Computed values

compound  symmetry  case  measured  method  remark  volume per atom [Å^3/atom]
LuGa$_2$AlO$_6$  R3  -  -  PBE  -  10.6
MgZn3O4  Amm2  -  -  rigid-ion Morse (force field)  -  11.8
Pt$_2$Ge$_3$  Pnma  -  -  PET-OMAD-S (machine-learned potential)  -  17.3
Co2Ni2SiGe  P-6m2  -  -  PBE  -  11.3
AgCu$_2$In  F$\bar{4}$3m  -  -  PBE  -  16.0
cinnabar-phase HgSe  P3121  -  HgSe (F-43m): volume 28.15 Å³/atom (diffraction)  PBEsol  -  23.1
ScInAl2N4  P4/mmm  -  -  PET-OMat-S+D3(BJ) (machine-learned potential)  -  10.4
ordered Cu$_2$Sb$_{0.25}$As$_{0.75}$  Amm2  -  -  PBE  -  15.0
ordered Al$_{0.25}$Ga$_{0.75}$P  P$\bar{4}$3m  +3% (001) biaxial strain  -  PBE+D3(BJ)  -  21.2
CdI2-type FeBr$_2$  -  ε_[11$\bar{2}$0] = -1%, uniaxial  unstrained FeBr2 (P-3m1): volume 25.63 Å³/atom (293 K, diffraction)  rev-vdW-DF2  -  24.1
Cu6AlGa  Pmm2  at 10 GPa  -  PBE  -  11.8
La$_4$O$_4$SSe  P2/m  +1.2% (001) biaxial strain  -  PBE  -  20.9
La2PbSnO6  R-3  -  -  LDA  -  15.3
La$_2$LuAlO$_6$  R$\bar{3}$  -  -  LDA  -  12.3
Cr4Mn3AgO12  Im-3  -  -  PBE+U  -  10.4
GeSb2SeTe3  Cm  -  -  rev-vdW-DF2  -  29.9
NbSSe  R3m  -  -  r2SCAN+rVV10  -  21.0
AuScTe$_2$  P$\bar{3}$m1  -  -  PBEsol  -  24.8
AsAl3B2N6  P3m1  -  -  rev-vdW-DF2  -  9.5
ordered YMg$_{1.5}$Zn$_{2.5}$  Amm2  -  -  PET-MAD-S 1.6 (machine-learned potential)  -  20.4
WCrSb$_2$  P$\bar{6}$m2  -  -  PBE  not the ground state  19.7
In$_3$Ge  Fm$\bar{3}$m  -  -  LDA  -  23.1
monoclinic BaBiO$_3$  C2/m  -  volume 16.51 Å³/atom (diffraction)  MACE-MPA-0 (machine-learned potential)  -  17.2
ordered InSb$_{0.25}$As$_{0.75}$  P3m1  +1.6% (0001) biaxial strain  -  GFN1-xTB (tight binding)  -  30.2
Sn5Si7  Cm  +1% biaxial strain in the (001) plane  -  PBEsol  -  25.8
KLiTe  P4/nmm  -1.5% biaxial strain in the (001) plane  unstrained KLiTe (P4/nmm): volume 30.12 Å³/atom (diffraction)  r2SCAN+D3(BJ)  -  28.7
ordered Hg$_{0.25}$Zn$_{0.75}$S  Pm  P = 4.5 GPa  -  Stillinger-Weber (force field)  -  20.1
GeO$_2$  P6$_3$/mmc  -  GeO2 (P42/mnm): volume 9.26 Å³/atom (diffraction)  LDA  -  19.9
ordered GaTe$_{0.5}$Se$_{0.5}$  R3m  -  -  PET-OMat-S+D3(BJ) (machine-learned potential)  -  27.1
IrVO$_3$  R3c  -  -  SevenNet-0 (machine-learned potential)  not the ground state  10.8
ordered Mg$_{0.5}$Zn$_{0.5}$O  C2/m  -  -  MACE-MPA-0 (machine-learned potential)  -  9.9
Ta2VN3  P3  -  -  MACE-MPA-0 (machine-learned potential)  -  10.7